First-principles data

P2SrZn2 [P-3m1, trigonal]
functional: an optimally tuned hybrid with spin-orbit coupling
theoretical VBM–CBM gap: 1.50 eV
experimental value: optical gap 1.7 eV (an indirect gap, at an unstated temperature, from a diffuse-reflectance Tauc plot, on a powder)

Hf3O8Ti [P2, monoclinic]
functional: DFT (r2SCAN)
volumetric mass density: 8.40 g cm⁻³
energy above the convex hull of competing phases: 33 meV/atom
E_coh per atom: 7.52 eV/atom

YNiGa4 [Cmcm]
functional: DFT (r2SCAN)
current spin polarisation (positive for majority spin): 0.0 %
lowest intraband plasma frequency over all polarization directions: 3.62 eV
free-carrier plasma frequency along the direction where it is highest: 5.47 eV
ρ × λ: 16.3 10⁻¹⁶ Ω m²
minimum ρλ over the transport axes: 13.2 10⁻¹⁶ Ω m²
ρλ along the worst axis: 25.3 10⁻¹⁶ Ω m²

Cu2NaS2 [R3m, rhombohedral], wavelength: 633, thickness: 10
functional: DFT (r2SCAN)
polarization-dependent reflectance difference (633 nm): 12 points

HgLi3 [Fm-3m, cubic]
functional: DFT (r2SCAN)
fraction of incident solar radiation absorbed by a flat surface: 14 %
−ε′/ε″ (555 nm): 4.90
reflectivity R(λ = 555 nm): 90 %
luminous transmittance in daylight (10 nm film): 57 %
polarization-dependent reflectance difference (555 nm): 0 points
intermediate-to-maximum principal plasma frequency ratio: 1

BeCa2N2 [I4/mmm, tetragonal]
functional: DFT (r2SCAN)
atomic volume: 14.4 Å³/atom

ilmenite potassium metaantimonate
functional: PBEsol, harmonic
minimum PBEsol ω_opt at Γ (< 0 if imaginary): 130 cm-1
highest Γ-point phonon frequency without LO-TO splitting (PBEsol): 629 cm-1
minimum phonon wavenumber over wave vectors that double the unit cell (DFT-PBEsol, negative when imaginary): 44 cm-1
PBEsol minimum phonon frequency ω_min (negative if imaginary, otherwise set to 0): 0 cm-1
maximum phonon frequency (PBEsol): 644 cm-1
centroid of the PBEsol phonon density of states: 333 cm-1

AcNbO3 [Imma]
functional: DFT (PBEsol)
volumetric mass density: 9.07 g cm⁻³
DOS(E_F): 0.45 per eV per atom

Fe2LiO3 [Immm, orthorhombic]
functional: DFT (r2SCAN)
theoretical VBM–CBM gap: 0.86 eV

LuNaO6Ti2 [Pmn2_1, orthorhombic]
functional: DFT (r2SCAN)
atomic volume: 10.8 Å³/atom

CdAlCl4 [P-3]
functional: DFT (r2SCAN)
atomic volume: 29.1 Å³/atom

H6HfNi2Sc [Amm2, orthorhombic]
functional: DFT (r2SCAN)
net magnetic moment μ: 0.00 Bohr magnetons per atom

F3RbSn [R3m, rhombohedral]
functional: hybrid DFT (HSE06)
theoretical VBM–CBM gap: 4.48 eV

Br2CsH [I4/mcm, tetragonal]
functional: G0W0@r²SCAN (with r²SCAN's spin-orbit coupling added)
theoretical direct bandgap E_g,dir (G0W0 with SOC): 7.19 eV
theoretical G₀W₀+SOC gap difference E_g(direct) − E_g(fundamental): 0.00 eV

GeLaO6Ta [P312, trigonal]
functional: r²SCAN, for one domain at 0 K
unsigned longitudinal piezoelectric modulus d in the c direction: 0.0 pC/N

CaNiSi [Pnma], no spin
functional: r²SCAN+rVV10
atomic volume: 19.0 Å³/atom

Br4I2Zr3 [Cm, monoclinic], temperature: 300, doping: 20
functional: DFT (r2SCAN)
electron m*_cond at n = 10²⁰ cm⁻³ and 300 K: 0.72 m_0
Fermi surface complexity factor at 300 K for an electron concentration of 10²⁰ cm⁻³: 4.5
best-axis power factor S²σ at optimal electron doping at 300 K for a relaxation time of 10 fs: 21.2 μW/(cm K²)
conductivity effective mass at a hole concentration of 10²⁰ cm⁻³ and 300 K: 0.67 m_0
Fermi surface complexity factor at 300 K for a hole concentration of 10²⁰ cm⁻³: 2.8
best-axis power factor S²σ at optimal hole doping at 300 K for a relaxation time of 10 fs: 14.3 μW/(cm K²)

Br2RbTl [P4/mmm, tetragonal]
functional: r²SCAN+rVV10
heat of formation: -1.47 eV/atom

Cs2InSbCl6 [Fm-3m]
functional: hybrid DFT (HSE06)
theoretical VBM–CBM gap: 0.74 eV

FO3SnTa [Cc, monoclinic]
functional: r²SCAN+rVV10
atomic volume: 14.1 Å³/atom

caesium hexafluoroantimonate [R-3, rhombohedral]
functional: DFT (r2SCAN)
remark: without LO-TO splitting
maximum zone-center phonon frequency (no LO-TO splitting): 636 cm-1

Al3Re2Si [P4mm, tetragonal]
functional: DFT (r2SCAN)
heat of formation: -0.40 eV/atom

I3P12Y [P-1, triclinic]
functional: r²SCAN+rVV10, averaged at 300 K
average hole effective mass: 0.32 m_0

trigonal tellurium
functional: r²SCAN+D4
heat of formation: 0.07 eV/atom
experimental value: Te (amorphous): formation enthalpy 2.7 kcal/mol (298 K, amorphous precipitate)